Calculated properties

Pt-Ag-Cu compound Pt2AgCu (space group Fm-3m, No. 225) by DFT (PBE) => density of states within about 0.2 eV of the Fermi level 0.981 states/eV per atom, mean Fermi velocity 2.901 10⁵ m/s
Ag2 Cu2 Se1 Te1 (space group P4mm, No. 99) by DFT (PBEsol) => density of states within about 0.2 eV of the Fermi level 0.132 states/eV per atom, shear modulus (Hill average) 12.85 GPa, Young's modulus (Hill average) 36.70 GPa, elastic constant C11 115.9 GPa, elastic constant C12 60.65 GPa, elastic constant C13 73.13 GPa
Ni3CoAl6 (space group P3m1), on the lattice of Ru3CoAl6 by DFT (PBE) => density of states within about 0.2 eV of the Fermi level 0.426 states/eV per atom
Cu-Al compound CuAl3 (space group R-3m, No. 166) by DFT (r2SCAN) => density of states within about 0.2 eV of the Fermi level 0.348 states/eV per atom
chromium tungsten nitride CrWN2 (space group P-3m1, No. 164), under uniaxial strain of -1% in the [0001] direction by DFT (PBE) (remark: doubtful) => density of states within about 0.2 eV of the Fermi level 0.647 states/eV per atom, mean Fermi velocity 4.544 10⁵ m/s, energy relative to the unstrained cell 2.061 meV/atom, uniaxial stress, positive in tension -6.970 GPa
cobalt silver boride CoAgB2 (space group Amm2, No. 38) by DFT (PBE) => density of states within about 0.2 eV of the Fermi level 0.412 states/eV per atom, mean Fermi velocity 2.880 10⁵ m/s
AuSn8Sb (space group C222) by PW91 (remark: doubtful: the k-mesh, or the interpolation on it, may be too coarse) => density of states within about 0.2 eV of the Fermi level 0.534 states/eV per atom
C1 N2 V2 W1 (space group Pm, No. 6), in the unit cell of Ta2WCN2 by WC => density of states within about 0.2 eV of the Fermi level 0.376 states/eV per atom
fluorite-type cobalt disilicide (space group Fm-3m, No. 225) by DFT (PBE) => density of states within about 0.2 eV of the Fermi level 0.354 states/eV per atom, mean Fermi velocity 7.291 10⁵ m/s
PbCuO2 (space group P4/nmm), -0.8% biaxial strain in the (001) plane by rev-vdW-DF2 => density of states within about 0.2 eV of the Fermi level 0.255 states/eV per atom, energy relative to the unstrained cell 1.655 meV/atom, mean in-plane stress, positive in tension -1.933 GPa
simple cubic germanium by DFT (LDA) => density of states within about 0.2 eV of the Fermi level 0.453 states/eV per atom, mean Fermi velocity 14.54 10⁵ m/s, shear modulus (Hill average) 25.52 GPa, Young's modulus (Hill average) 69.07 GPa, elastic constant C11 170.2 GPa, elastic constant C12 32.42 GPa; vs measured: Ge (cubic, Fd-3m): shear modulus 53.82 GPa (298 K), Young's modulus 130.3 GPa (298 K)
TaWS4, sheet, +4.5% uniaxial strain along a shortest lattice vector by DFT (PBEsol) => density of states within about 0.2 eV of the Fermi level 0.388 states/eV per atom
white tin (tin) by DFT (LDA) => density of states within about 0.2 eV of the Fermi level 0.454 states/eV per atom, mean Fermi velocity 13.12 10⁵ m/s
C1 N1 Nb1 Ta1 (space group R3m, No. 160) by DFT (PBEsol) => density of states within about 0.2 eV of the Fermi level 0.298 states/eV per atom, mean Fermi velocity 7.869 10⁵ m/s
Ti2NbTa2C5 (space group R3m), -3% uniaxial strain along [0001] by DFT (PBEsol) => density of states within about 0.2 eV of the Fermi level 0.320 states/eV per atom, energy relative to the unstrained cell 14.30 meV/atom, uniaxial stress, positive in tension -14.20 GPa
hafnium zirconium nitride HfZrN2 (space group P-6m2, No. 187), uniaxial [1-100] strain of +1%, laterally clamped by AM05 => density of states within about 0.2 eV of the Fermi level 0.268 states/eV per atom
zirconium molybdenum nitride ZrMoN2 (space group R-3m, No. 166) by optB88-vdW => density of states within about 0.2 eV of the Fermi level 0.564 states/eV per atom, mean Fermi velocity 4.539 10⁵ m/s
SbTe2 (space group P-3m1), on the lattice of NiTe2 by rev-vdW-DF2 => density of states within about 0.2 eV of the Fermi level 0.465 states/eV per atom, mean Fermi velocity 11.52 10⁵ m/s
In-Ga compound In3Ga (space group Cmmm, No. 65), -4.5% biaxial strain parallel to (100) by DFT (PBE) => density of states within about 0.2 eV of the Fermi level 0.455 states/eV per atom, mean Fermi velocity 10.93 10⁵ m/s
AgCuAu (space group I4mm), at 16 GPa by DFT (PBE) => density of states within about 0.2 eV of the Fermi level 0.265 states/eV per atom, mean Fermi velocity 10.62 10⁵ m/s
Ge2 Ru1 Si2 Zr1 (space group C2, No. 5), under uniaxial strain of -2% in the [010] direction by DFT (PBE) (remark: doubtful: the average over energy may be far from the value at the Fermi level itself, and can even change the other way) => density of states within about 0.2 eV of the Fermi level 0.291 states/eV per atom
BiSbSeTe2 (space group Imm2) by PBE+D3 => density of states within about 0.2 eV of the Fermi level 0.635 states/eV per atom
Ge1 Ni4 Si3 (space group Pm, No. 6), under uniaxial strain of +1% in the [010] direction by PBE+rVV10L => density of states within about 0.2 eV of the Fermi level 0.267 states/eV per atom
iron monoaluminide (space group Pm-3m, No. 221), under uniaxial strain of +2% in the [001] direction by DFT (PBE) => density of states within about 0.2 eV of the Fermi level 1.115 states/eV per atom, mean Fermi velocity 2.978 10⁵ m/s, spin polarisation near the Fermi level -78.49 %, largest spin moment on one atom 0.825 μB, energy relative to the unstrained cell 2.287 meV/atom, uniaxial stress, positive in tension 2.791 GPa; vs measured: unstrained FeAl (Pm-3m): ordered moment 0 μB (for Fe)